Y$_{4}$Co$_{3}$Cu [Pmm2] | r2SCAN | shear modulus 24.9 GPa | Young's modulus 66.6 GPa | Poisson ratio 0.34 | density 5.87 g/cm³ | hydrostatic bulk modulus 67.0 GPa | universal anisotropy index 0.37
La$_{4}$GePS$_{2}$ [P2/m] | r2SCAN+rVV10 | shear modulus 44.2 GPa | Young's modulus 111 GPa | Poisson ratio 0.25 | density 5.49 g/cm³ | hydrostatic bulk modulus 74.8 GPa | universal anisotropy index 1.0
La$_{3}$Ir$_{7}$Ga$_{2}$ [R-3m] | r2SCAN | shear modulus 73.7 GPa | Young's modulus 195 GPa | Poisson ratio 0.33 | density 14.4 g/cm³ | hydrostatic bulk modulus 186 GPa | universal anisotropy index 0.17
C14H6AgN7O3 [#8] | r2SCAN+rVV10 | shear modulus 3.1 GPa | Young's modulus 8.8 GPa | Poisson ratio 0.40 | density 1.96 g/cm³ | hydrostatic bulk modulus 14.6 GPa | universal anisotropy index 6.9
YIrGa [Pnma] | r2SCAN | shear modulus 34.6 GPa | Young's modulus 95.5 GPa | Poisson ratio 0.38 | density 10.3 g/cm³ | hydrostatic bulk modulus 133 GPa | universal anisotropy index 1.2
LuIrSn [P-62m] | r2SCAN | shear modulus 50.7 GPa | Young's modulus 135 GPa | Poisson ratio 0.33 | density 13.3 g/cm³ | hydrostatic bulk modulus 133 GPa | universal anisotropy index 1.0
Co$_{5}$RhO$_{8}$ [R-3m] | r2SCAN+U | shear modulus 81.2 GPa | Young's modulus 216 GPa | Poisson ratio 0.33 | density 6.33 g/cm³ | hydrostatic bulk modulus 207 GPa | universal anisotropy index 0.40
Ba$_{2}$Ca$_{3}$Sb$_{4}$ [P2$_{1}$/c] | r2SCAN+rVV10 | shear modulus 24.5 GPa | Young's modulus 60.0 GPa | Poisson ratio 0.22 | density 4.82 g/cm³ | hydrostatic bulk modulus 35.8 GPa | universal anisotropy index 0.21
LuNi$_{4}$B [P6/mmm] | r2SCAN | shear modulus 86.6 GPa | Young's modulus 224 GPa | Poisson ratio 0.30 | density 9.85 g/cm³ | hydrostatic bulk modulus 183 GPa | universal anisotropy index 0.05
ordered Hg$_{0.5}$Cd$_{0.5}$S [P3m1] | r2SCAN+rVV10 | shear modulus 14.5 GPa | Young's modulus 40.3 GPa | Poisson ratio 0.39 | density 6.18 g/cm³ | hydrostatic bulk modulus 62.2 GPa | universal anisotropy index 0.26
Cu$_{2}$Ga [P-62m] | r2SCAN | shear modulus 50.0 GPa | Young's modulus 134 GPa | Poisson ratio 0.34 | density 8.67 g/cm³ | hydrostatic bulk modulus 138 GPa | universal anisotropy index 0.63
Sc$_{5}$Rh$_{4}$Pd [P4/mmm] | r2SCAN | shear modulus 44.5 GPa | Young's modulus 121 GPa | Poisson ratio 0.36 | density 7.34 g/cm³ | hydrostatic bulk modulus 143 GPa | universal anisotropy index 1.2
Sc$_{5}$Sb$_{4}$Te [I4/m] | r2SCAN+rVV10 | shear modulus 44.1 GPa | Young's modulus 110 GPa | Poisson ratio 0.25 | density 5.55 g/cm³ | hydrostatic bulk modulus 72.4 GPa | universal anisotropy index 0.91
Ce$_{2}$ReC$_{2}$ [Pnma] | r2SCAN | shear modulus 60.8 GPa | Young's modulus 154 GPa | Poisson ratio 0.26 | density 9.37 g/cm³ | hydrostatic bulk modulus 108 GPa | universal anisotropy index 0.30
8H-ZnS | r2SCAN | shear modulus 35.7 GPa | Young's modulus 93.0 GPa | Poisson ratio 0.30 | density 4.13 g/cm³ | hydrostatic bulk modulus 78.4 GPa | universal anisotropy index 0.17 [experimental value: ZnS (F-43m): shear modulus = 30.9 GPa (isotropic average of measured elastic constants), Young's modulus = 87.6 GPa; ZnS (cubic, F-43m): Poisson's ratio = 0.31 (polycrystal, 293 K); ZnS (sphalerite, F-43m): bulk modulus = 77.1 GPa (298 K, adiabatic, from single-crystal constants); ZnS (wurtzite, P63mc): density = 4.1 g/cm³ (synthetic)]
Sr3(BO3)2 [C2/m] | r2SCAN | shear modulus 33.2 GPa | Young's modulus 88.5 GPa | Poisson ratio 0.33 | density 4.31 g/cm³ | hydrostatic bulk modulus 86.6 GPa | universal anisotropy index 3.6